First-principles data

Cr3C (Pnma) | r2SCAN | lattice constant a 5.185 Å | lattice constant b 6.582 Å | lattice constant c 4.480 Å | density 7.299 g/cm³ | mean distance to the nearest neighbour 2.026 Å | shortest distance between two atoms 2.016 Å [measured: a = 5.12, b = 6.8, c = 4.58 Å (on the paper's own axes)]